| Compound | Space group | Case | Theory | Remark | Result | experimental value |
|---|---|---|---|---|---|---|
| rhombohedral GaAlN2 | R3m, No. 160 | (11-20) surface, slab thickness = 6.3 Å | WC | - | ionization potential 5.82 eV | - |
| skippenite (Bi2Se2Te) | R-3m | sheet, 1 layer | r2SCAN+D3(BJ) | - | electron affinity 4.63 eV | - |
| MgCdSSe | P3m1 | neutral Se-on-S antisite, 36-atom cell, from the pure elements | PET-MAD-S 1.6 (machine-learned potential) | - | formation energy 0.28 eV | - |
| Sb6SSe4Te4 | Cm | sheet, 1 layer | DFT (LDA) | doubtful | ionization potential 5.49 eV | - |
| cubic PtIn2 | Fm-3m, No. 225 | - | DFT-PBEsol | - | volume 21.9 Å³/atom | volume 21.48 Å³/atom (diffraction) |
| face-centered cubic ruthenium | - | (311) surface, slab thickness = 13.5 Å | DFT (LDA) | - | density of states within about 0.2 eV of the Fermi level 1.178 states/eV per atom | - |
| orthorhombic Co2Ni2As3P | Pmm2, No. 25 | - | DFT-PBEsol | - | density 7.726 g/cm³; mean distance to the nearest neighbour 2.332 Å; lattice constant a 3.525 Å; lattice constant b 4.929 Å; lattice constant c 6.074 Å; mean distance from As to its 6 nearest neighbours 2.392 Å | - |
| TaO2 | I41/amd | (110) surface, 5.7 Å film | DFT-r2SCAN | - | density of states within about 0.2 eV of the Fermi level 0.360 states/eV per atom | - |
| monoclinic Ge8S2Se5Te | Pm, No. 6 | - | rev-vdW-DF2 | - | lattice constant a 8.798 Å; lattice constant b 3.885 Å; lattice constant c 10.98 Å; β of the conventional cell 90.55 ° | - |
| BiNbS2Se2 | Pm | sheet, 1 layer | DFT (LDA) | - | electron affinity 5.51 eV | - |
| alpha-tin | Fd-3m, No. 227 | (110) surface, 4.7 Å film with H-terminated surfaces | WC | - | surface energy relative to the bulk and H2 molecules 0.371 J/m² | - |
| monoclinic Zr2SSe2Te | Pm, No. 6 | two-dimensional (2D) nanosheet, 1L | PBE+D3(BJ) | doubtful | density of states within about 0.2 eV of the Fermi level 0.129 states/eV per atom | - |
| Ti3Se4 | P63/m | neutral Se vacancy (6-fold site), 28-atom cell | GFN1-xTB (tight binding) | doubtful: it relaxed to a cell whose proportions differ from the given one's by over 8% | density of states within about 0.4 eV of the Fermi level 2.420 states/eV per atom | - |
| beta-zirconium monosilicide | Cmcm, No. 63 | (010) surface, slab thickness = 5.0 Å | DFT-PBEsol | - | theoretical band gap 0.00 eV | bulk ZrSi (phase not stated): band gap 0 eV (metallic, no gap) |
| monoclinic GeSi5N8 | Pm, No. 6 | - | r2SCAN0 | - | theoretical widest gap near the Fermi level 6.763 eV; theoretical gap between filled and empty levels 6.763 eV | - |
| cubic hafnium silicate | F-43m, No. 216 | (110) surface, slab thickness = 8.8 Å | DFT (LDA) | doubtful: it includes the strain energy of another functional's geometry | surface energy 1.67 J/m2 | - |
| monoclinic Ga2CS | Cm, No. 8 | Cd incorporated on the Ga sublattice (3-fold site), at a (10-10) biaxial strain of +3.6% (ordered structure's axes), site fraction 1/16 | PBE+D4 | doubtful | theoretical widest gap near the Fermi level 0.599 eV | - |
| monoclinic SnPtSSe3 | Pm, No. 6 | neutral O interstitial, 24-atom supercell | HSE06@PBE | - | theoretical widest gap near the Fermi level 0.660 eV; theoretical gap between filled and empty levels 0.660 eV | - |
| monoclinic YCI | C2/m, No. 12 | two-dimensional (2D) nanosheet, thickness of 2 layers | PBE+D3(BJ) | - | density of states within about 0.2 eV of the Fermi level 0.283 states/eV per atom | - |
| Rh6B2Sn5 | P-62m | - | DFT-PBEsol | - | lattice constant a 6.580 Å; lattice constant c 5.548 Å | a = 6.548, c = 5.573 Å (diffraction) |
| trigonal Cd3SSeTe | P3m1, No. 156 | - | DFT-PBEsol | - | lattice constant a 4.324 Å; lattice constant c 10.63 Å; density 5.557 g/cm³; mean distance to the nearest neighbour 2.602 Å; shortest distance between two atoms 2.525 Å | - |
| Al5P4As | R3m | neutral Al vacancy (site 3 of 5), 30-atom cell | DFT (LDA) | doubtful: the moment doesn't fit the electron count, so bands are partly filled on this k-mesh | net spin moment of the cell 1.667 μB; largest spin moment on one atom 0.418 μB | - |
| 2H-lead iodide | P-3m1, No. 164 | two-dimensional (2D) nanosheet, 1L | HSE06@PBE | - | electron affinity 3.52 eV | - |
| GeSiP2 | Cm | - | DFT (LDA) | doubtful: the gap is so narrow that the bands may be inverted | hole mass (harmonic mean over directions) 0.304 m_e | - |
| orthorhombic W2MoGeSi5 | Fmm2, No. 42 | - | DFT (LDA) | - | formation energy -0.41 eV/atom | - |
| rhombohedral lithium bismuthate | R-3c, No. 167 | (11-20) surface, slab thickness = 10.8 Å | DFT (LDA) | - | electron affinity 7.48 eV | - |
| tetragonal iridium oxide | P42/mnm, No. 136 | (001) surface, slab thickness = 4.8 Å | DFT-PBE | - | surface energy 2.56 J/m2 | - |
| CoAuCu2Sn4 | P3m1 | - | PET-OMat-S (machine-learned potential) | - | shear modulus (Hill average) 28.03 GPa; Young's modulus (Hill average) 75.68 GPa; elastic constant C11 110.8 GPa; elastic constant C12 71.09 GPa; elastic constant C13 65.05 GPa; elastic constant C33 132.5 GPa | - |
| tetragonal K3NbO8 | I-42m, No. 121 | neutral K monovacancy (12-fold site), 24-atom supercell | DFT-r2SCAN | - | net spin moment of the cell 0.999 μB; largest spin moment on one atom 0.112 μB | - |
| In2NP | P3m1 | (11-20) surface, 9.7 Å film | WC | - | ionization potential 5.05 eV | - |
| ZrO2 | P42/nmc | (100) surface, 9.1 Å film | SevenNet-0 (machine-learned potential) | - | surface energy 1.24 J/m2 | ZrO2 (tetragonal, P42/nmc): mean surface energy 0.9 J/m² (powder, nanostructure, surface enthalpy, nanocrystalline, area from XRD crystallite size, oxide melt solution calorimetry) |
| calcium monosilicide | - | (001)-oriented slab, ≈10 Å thick, Ca → Ba substitution at the outermost Ca sites | DFT-PBEsol | - | mean distance to the nearest neighbour 2.736 Å; height between the outermost atoms 8.979 Å; distance from a replaced site to the nearest atom of the rest of the film 3.201 Å | - |